DFT results

Task: estimate the vdW-DF-cx result for Zn2SrBaO4 [No. 31].
Answer: direction-averaged hole mass mh (harmonic mean) 1.220 m_0

Task: estimate the HSE06 result for GaZnLa [No. 46].
Answer: calculated band-gap energy 0.0 eV

Q: What does r2SCAN+rVV10 give for Hf2Sn2PtS10 [P-3m1]?
A: The average electron effective mass is 0.53 m_0.

Task: estimate the GLLB-SC result for PtHf2S6 [No. 164] (+2% axial strain along [11-20] at fixed cross-section).
Answer: calculated band-gap energy 1.7 eV

Q: What does PBEsol give for AlTlNP [No. 26]?
A: The ΔHf is -0.2 eV atom⁻¹.

Q: What does r²SCAN give for NiMgO2 [No. 141] (biaxial ε∥ = +1%, (001) plane) (remark: not the ground state)?
A: The mean atomic volume is 9 Å³/atom.

Task: estimate the r²SCAN result for Ni5Fe [No. 189].
Answer: ΔHf 0.0 eV atom⁻¹

Q: What does HISS give for Sn2NiBaGe [No. 107]?
A: The calculated band-gap energy is 0.0 eV.

Q: What does r2SCAN+SOC give for A15 AuNb3 (biaxial ε∥ = +0.5%, (110) plane)?
A: The calculated band-gap energy is 0.0 eV.
Experimentally, unstrained AuNb3 (A15, Pm-3n) has a band gap of 0 eV (a metal, no gap).

Q: What does PET-OMAD-S (machine-learned potential) give for TiGe [No. 194]?
A: The wavenumber of the lowest-lying optical phonon at the Brillouin zone centre (negative if imaginary) is 161.9 cm⁻¹.

Q: What does PBEsol give for Hg4SSe2Te [No. 115]?
A: The elastic constant C44 is 20.72 GPa, the Poisson's ratio (Voigt–Reuss–Hill average) is 0.372, the isotropic aggregate VP is 2.964 km s⁻¹, the polycrystalline transverse sound velocity is 1.338 km s⁻¹ and the Debye temperature from elastic constants is 145.5 K.

Task: estimate the r2SCAN+D4+SOC result for AuK2Br2Cl2 [No. 65] (biaxial ε∥ = -1.5%, (001) plane).
Answer: mean atomic volume 30 Å³/atom

Q: What does HISS give for monoclinic SnCu2S3 (-0.5% strain applied along the [001] axis)?
A: The mean atomic volume is 20 Å³/atom.
Measurements on unstrained SnCu2S3 (Cc) find a volume of 20.11 Å³/atom (diffraction).

Q: What does vdW-DF3-opt1 give for AlCuZr [No. 194]?
A: The mean atomic volume is 17 Å³/atom.

Task: estimate the rSCAN result for RhRu2 [No. 187] (remark: doubtful: it includes the strain energy of another functional's geometry).
Answer: ΔHf 0.0 eV atom⁻¹

Q: What does r²SCAN give for BaSrIn2N2 [Imma]?
A: The unit cell dimension a is 5.618 Å, the lattice constant b is 5.701 Å, the cell parameter along the c axis is 16.81 Å, the mass density is 5.952 g cm⁻³ and the average nearest-neighbor distance ⟨dNN⟩ is 2.265 Å.

Q: What does r²SCAN give for ZrBaAsPO8 [No. 8] (biaxial ε∥ = -0.8%, (001) plane)?
A: The longest Zr–X distance (X = first-shell neighbor) is 2.105 Å and the strain along the (001) plane normal is 0.544 %.

Q: What does PBEsol give for PtBa4P [No. 10] (biaxial ε∥ = -1%, (010) plane) (remark: without LO-TO splitting)?
A: The ω_max(Γ) is 212 cm⁻¹.

Q: What does vdW-DF-cx give for La2Cs2SSe3 [No. 156]?
A: The ΔHf is -2.0 eV atom⁻¹.

Q: What does r2SCAN+rVV10+SOC give for Mo5V3 [No. 123]?
A: The D(E) averaged from about 0.2 eV below to about 0.2 eV above EF is 0.555 states/eV per atom.

Task: estimate the BLYP result for PdIrBaO6 [No. 149] (biaxial ε∥ = -0.8%, (0001) plane).
Answer: net magnetic moment μ 0.3 Bohr magnetons per atom

Q: What does PBEsol give for MgBaTe2 [No. 166]?
A: The calculated band-gap energy is 1.3 eV.

Q: What does rVV10 give for SiAsS [No. 2]?
A: The G_VRH is 12.30 GPa, the Hill-averaged Young's modulus is 31.72 GPa, the Poisson's ratio (Voigt–Reuss–Hill average) is 0.289 and the direction-averaged hole mass mh (harmonic mean) is 1.395 m_0.

Task: estimate the PET-MAD-S 1.6 (machine-learned potential) result for Zn2CuAg [No. 194] (remark: without LO-TO splitting).
Answer: ω_max(Γ) 197 cm⁻¹